formula & space group & case & functional & remark & result & experimental value \\
\hline
TiSiC2 & P63mc & -4.5% biaxial strain in the (10-10) plane, other dimensions held & DFT-PBEsol & - & theoretical Eg^dir 0.860 eV & - \\
Ba4PbO5 & I4, no. 79 & +1% biaxial strain in the (001) plane & evGW0@r2SCAN & - & theoretical Eg^dir 3.801 eV & - \\
ZnTe & F-43m & +1.2% uniaxial strain along [001] & DD-RSH-CAM & - & theoretical Eg^dir 2.365 eV & unstrained ZnTe (F-43m): band gap = 2.26 eV (bulk) \\
RbK2LaBr6 & R3, no. 146 & -0.5% biaxial strain in the (0001) plane & DFT-HSE06 & - & theoretical Eg^dir 5.803 eV & - \\
Ag2Ga2SSe3 & C2, no. 5 & +1.6% biaxial strain in the (001) plane, other dimensions held & DFT-PBEsol & - & theoretical Eg^dir 0.337 eV & - \\
Rb4Ta3NbO12 & Im-3m, no. 229 & on the lattice of K4Ta3NbO12 & DFT (LDA) & - & theoretical Eg^dir 1.895 eV & - \\
CsKF2 & R-3m, no. 166 & on the lattice of RbKF2 & DFT (LDA) & - & theoretical Eg^dir 5.759 eV & - \\
CsIO3 & Pmn21 & - & DFT-HSE06 & - & theoretical Eg^dir 4.480 eV & CsIO3 (R3m): band gap = 4.2 eV (powder) \\
MgZnO2 & C222, no. 21 & on the lattice of CdZnO2 & HISS & - & theoretical Eg^dir 3.953 eV & MgZnO2 (alloy, P63mc): band gap = 4.5 eV (film) \\
tetragonal scheelite BiVO4 & I41/a & +2% biaxial strain in the (001) plane & GW (G₀W₀@PBEsol) & - & theoretical Eg^dir 3.615 eV & - \\
YOF & P4/nmm, no. 129 & - & DFT-HSE06 & - & theoretical Eg^dir 4.338 eV & YOF (R-3m): band gap = 7.2 eV (powder) \\
WO3 & P-421m, no. 113 & -2.25% biaxial strain in the (100) plane & DFT-PBEsol & - & theoretical Eg^dir 1.648 eV & unstrained WO3 (P21/c): smallest direct gap = 3.5 eV (direct optical gap, photoelectrochemical) \\
MgCdSe2 & P-4m2, no. 115 & on the lattice of MgCdS2 & r2SCANh & - & theoretical Eg^dir 3.066 eV & - \\
Cd4Mg2STe5 & P3m1 & - & DFT-HSE06 & - & theoretical Eg^dir 1.702 eV; hole conductivity effective mass (directional harmonic mean) 0.327 m_0 & - \\
SrAg2S2 & P-3m1, no. 164 & - & DFT (LDA) & - & theoretical Eg^dir 0.705 eV & - \\
CdZn6Te7 & R3m, no. 160 & - & DFT-r2SCAN & - & theoretical Eg^dir 1.461 eV & - \\
RbY2InS4 & P-6m2 & - & DFT-HSE06 & - & theoretical Eg^dir 3.088 eV & - \\
Na2YBiSe4 & P2/m, no. 10 & on the lattice of Na2AcBiSe4 & B3PW91 & - & theoretical Eg^dir 2.611 eV & - \\
Ga2Al2PSb2As & C2 & - & DD-RSH-CAM+SOC & - & theoretical Eg^dir 1.528 eV & - \\
GaAl2As3 & C2221, no. 20 & on the lattice of GaAl2P3 & mBJ & - & theoretical Eg^dir 1.953 eV & - \\
ScAuGe & F-43m, no. 216 & -1.6% uniaxial strain along [111] & DFT-HSE06 & - & theoretical Eg^dir 1.213 eV & - \\
InAl4P3As2 & Imm2 & -3.6% biaxial strain in the (001) plane & TASK & - & theoretical Eg^dir 2.580 eV & - \\
Ca2Cu2SbAs & P-6m2 & - & HISS & doubtful & theoretical Eg^dir 0.909 eV & - \\
PbCdSTe & R3m, no. 160 & - & DFT-HSE06 & - & theoretical Eg^dir 2.034 eV; hole conductivity effective mass (directional harmonic mean) 0.498 m_0 & - \\